First-principles data

[G0W0 with the Bethe-Salpeter equation (from r2SCAN)] GaN3H9F3 in P21/c, #14: calculated G0W0+BSE optical gap = 8.08 eV, lowest direct excitonic transition energy from G₀W₀ and the Bethe–Salpeter equation = 8.11 eV, calculated electron–hole binding energy counted in the optical gap E_opt = 0.99 eV
[G0W0 with the Bethe-Salpeter equation (from r2SCAN)] Zr2Li6O7 in C2/c, #15: calculated G0W0+BSE optical gap = 5.82 eV, lowest direct excitonic transition energy from G₀W₀ and the Bethe–Salpeter equation = 5.87 eV, calculated electron–hole binding energy counted in the optical gap E_opt = 0.76 eV
[G0W0 with the Bethe-Salpeter equation (from r2SCAN)] Ta2Ca4O9 in P-3c1, #165: calculated G0W0+BSE optical gap = 5.70 eV, lowest direct excitonic transition energy from G₀W₀ and the Bethe–Salpeter equation = 5.70 eV, calculated electron–hole binding energy counted in the optical gap E_opt = 1.34 eV
[G0W0 with the Wannier-Mott model (from r2SCAN)] AlLiTe2 in I-42d, #122 (remark: with the binding by the Wannier-Mott model): calculated G0W0+BSE optical gap = 3.65 eV, lowest direct excitonic transition energy from G₀W₀ and the Bethe–Salpeter equation = 3.65 eV
[G0W0 with the Bethe-Salpeter equation (from r2SCAN)] BaTeO3 in P21/m, #11: calculated G0W0+BSE optical gap = 4.01 eV, lowest direct excitonic transition energy from G₀W₀ and the Bethe–Salpeter equation = 4.05 eV, calculated electron–hole binding energy counted in the optical gap E_opt = 0.86 eV; vs experiment: band gap 3.7 eV (powder, diffuse reflectance)
[G0W0 with the Bethe-Salpeter equation (from r2SCAN)] Sc2Se3O9 in P63/m, #176 (remark: estimated for the indirect exciton, with the direct one at 6.17 eV): calculated G0W0+BSE optical gap = 6.05 eV
[G0W0 with the Bethe-Salpeter equation (from r2SCAN)] ZrS2O8 in Pnma, #62: calculated G0W0+BSE optical gap = 5.62 eV, lowest direct excitonic transition energy from G₀W₀ and the Bethe–Salpeter equation = 5.63 eV, calculated electron–hole binding energy counted in the optical gap E_opt = 1.08 eV
[G0W0 with the Bethe-Salpeter equation (from r2SCAN)] ZnGeTeO6 in P312 (remark: estimated for the indirect exciton, with the direct one at 4.46 eV): calculated G0W0+BSE optical gap = 4.31 eV
[G0W0 with the Bethe-Salpeter equation (from r2SCAN)] HfNa2S3 in C2/m, #12 (remark: estimated for the indirect exciton, with the direct one at 3.40 eV): calculated G0W0+BSE optical gap = 3.25 eV
[G0W0 with the Bethe-Salpeter equation (from r2SCAN)] In2Sc4O9 in P-3c1, #165: calculated G0W0+BSE optical gap = 5.54 eV, lowest direct excitonic transition energy from G₀W₀ and the Bethe–Salpeter equation = 5.54 eV, calculated electron–hole binding energy counted in the optical gap E_opt = 0.31 eV
[G0W0 with the Wannier-Mott model (from r2SCAN)] HgAg2GeSe3S in Cm, #8 (remark: with the binding by the Wannier-Mott model): calculated G0W0+BSE optical gap = 0.73 eV, lowest direct excitonic transition energy from G₀W₀ and the Bethe–Salpeter equation = 0.73 eV
[G0W0 with the Bethe-Salpeter equation (from r2SCAN)] pyrochlore Ti2Y2O7 in Fd-3m, #227: calculated G0W0+BSE optical gap = 4.40 eV, lowest direct excitonic transition energy from G₀W₀ and the Bethe–Salpeter equation = 4.43 eV, calculated electron–hole binding energy counted in the optical gap E_opt = 0.41 eV
[G0W0 with the Bethe-Salpeter equation (from r2SCAN)] PtCaO3 in Cmcm, #63 (remark: estimated for the indirect exciton, with the direct one at 2.48 eV): calculated G0W0+BSE optical gap = 2.33 eV
[G0W0 with the Bethe-Salpeter equation (from r2SCAN)] CdAs2O6 in P-31m, #162 (remark: estimated for the indirect exciton, with the direct one at 5.08 eV): calculated G0W0+BSE optical gap = 4.62 eV
[G0W0 with the Bethe-Salpeter equation (from r2SCAN)] CaSiTeO6 in P312, #149 (remark: estimated for the indirect exciton, with the direct one at 5.73 eV): calculated G0W0+BSE optical gap = 5.43 eV
[G0W0 with the Wannier-Mott model (from r2SCAN)] SnGeO4 in I41md (remark: with the binding by the Wannier-Mott model): calculated G0W0+BSE optical gap = 3.37 eV, lowest direct excitonic transition energy from G₀W₀ and the Bethe–Salpeter equation = 3.37 eV